At the GFN1-xTB (tight binding) level, Ag3AuI4 [P3m1] (-1% biaxial strain in the (0001) plane) (remark: doubtful: it relaxed to a cell whose proportions differ from the given one's by over 8%) shows an average in-plane normal stress (+ tensile, − compressive) of -0.672 GPa.

According to MACE-MPA-0 (machine-learned potential), tetragonal VO2 [I4/mmm, #139] ((100)-plane biaxial strain: +1%) has a volume of 24.5 A^3/atom. As measured, unstrained VO2 (P21/c) has a volume of 9.84 Å³/atom (diffraction).

At the MACE-MPA-0 (machine-learned potential) level, orthorhombic MnOTe [Imm2, #44] (remark: doubtful; without LO-TO splitting) shows a highest-frequency Γ mode without LO–TO splitting of 462 cm-1.

At the SevenNet-l3i5 (machine-learned potential) level, cubic Ni2CoSi [Fm-3m, #225] (remark: without LO-TO splitting) shows a highest-frequency Γ mode without LO–TO splitting of 230 cm-1.

At the GGA-PBE level, a 2D sheet of SnTiS4 (in-plane strain: -1.2%, biaxial) shows a N(E) within ~0.2 eV of EF of 0.128 states/eV per atom, an E_strain of 3.151 meV/atom and a mean in-plane stress (σxx + σyy)/2 (negative in compression) of -1.034 N/m.

At the rev-vdW-DF2 level, trigonal TiPbCO [P3m1, #156] shows a volume of 16.3 A^3/atom.

At the r²SCAN level, hexagonal Hg3Li [P63/mmc, #194] (biaxially strained by +3.6% in the (0001) plane, cell otherwise fixed) shows a N(E) within ~0.2 eV of EF of 0.299 states/eV per atom.

According to PET-OMAD-S (machine-learned potential), trigonal ScGa2B3N6 [P3m1, #156] has a volume of 8.9 A^3/atom.

At the r²SCAN level, Pd4GeSi [Pmmn] (at 2 GPa) shows a N(E) within ~0.4 eV of EF of 0.417 states/eV per atom.

At the LDA level, hexagonal CuNb [P-6m2, #187] shows a N(E) within ~0.2 eV of EF of 0.777 states/eV per atom and a mean magnitude of the group velocity on the Fermi surface of 5.114 10⁵ m/s.

At the GW (G₀W₀@PBE) level, hexagonal GaN [P63/mmc, #194] (pressure: 1.5 GPa) shows a calculated minimum direct band gap of 2.493 eV. Experimentally, GaN (hexagonal, P63mc) at ambient pressure has a band gap of 3.4 eV.

At the PBEsol+D3(BJ) level, 4H-SiC [P63mc] (-0.8% biaxial strain in the (0001) plane) shows an E_strain of 2.514 meV/atom and an average in-plane normal stress (+ tensile, − compressive) of -5.006 GPa.

According to PET-OMAD-S (machine-learned potential), zinc-blende TiC [F-43m, #216] has a polycrystalline P-wave velocity of 7.719 km/s, a polycrystalline transverse sound velocity of 3.604 km/s and a ΘD (elastic) of 515.7 K. As measured, TiC (Fm-3m) has a longitudinal speed of sound of 10.03 km/s (298 K), a transverse speed of sound of 6.1 km/s (ceramic, 96% dense, pulse-echo ultrasonic) and a Debye temperature of 841 K.

According to PET-OMAD-S (machine-learned potential), orthorhombic InSbPAs [Pmm2, #25] ((010)-plane biaxial strain: -0.75%) has a volume of 22.0 A^3/atom.

According to MACE-MPA-0 (machine-learned potential), cubic Ni3Si [Pm-3m, #221] has a K0 of 210 GPa.

According to GGA-PBE, RuCo11 [Pmm2] (-1% biaxial strain in the (001) plane) has a net magnetic moment μ of 1.44 μB per atom.

At the r2SCAN+rVV10 level, orthorhombic ZrHfN [Cmmm, #65] shows a total density of states (TDOS) at EF of 0.415 states/eV per atom.

According to GGA-PBEsol, trigonal Al2GaPAs2 [P3m1, #156] ((0001)-plane biaxial strain: -3.6%) has a volume of 20.8 A^3/atom.

At the rev-vdW-DF2 level, anatase TiO2 [I41/amd, #141] (under uniaxial strain of +2.4% in the [001] direction, other dimensions fixed) shows a softest optical mode frequency at q = 0 (negative if unstable) of 117.4 cm-1.

At the GFN1-xTB (tight binding) level, orthorhombic Ga4N3As [Pmm2, #25] (sheared by +2.25% between the [010] and [100] axes) shows an E_strain of 0.732 meV/atom and a τ of 0.686 GPa.

At the GGA-PBEsol level, rhombohedral ordered Ge0.25Si0.75 [R3m, #160] (biaxially strained by +2.4% in the (0001) plane, cell otherwise fixed) (remark: doubtful) shows an E_strain of 15.65 meV/atom.

According to PBE+D3(BJ), W3S5Se [Cm] (+3% biaxial strain in the (001) plane) has a lattice parameter a of 5.667 Å, a unit-cell parameter b of 9.816 Å, a c-axis lattice parameter of 6.315 Å, a mass density of 7.830 g/cm³, an average nearest-neighbour interatomic distance of 2.441 Å and a shortest S–neighbor distance in the first coordination shell of 2.425 Å.

At the MACE-MPA-0 (machine-learned potential) level, Mn5HgTe6 [P3m1] (remark: without LO-TO splitting) shows a highest-frequency Γ mode without LO–TO splitting of 171 cm-1.

At the GGA-PBE level, rhombohedral PtCdCl6 [R-3, #148] shows a shear modulus (VRH average) of 15.47 GPa, a Hill-averaged Young's modulus of 40.77 GPa, an elastic stiffness c11 of 53.31 GPa, an elastic stiffness c12 of 22.19 GPa and an elastic stiffness c13 of 30.86 GPa.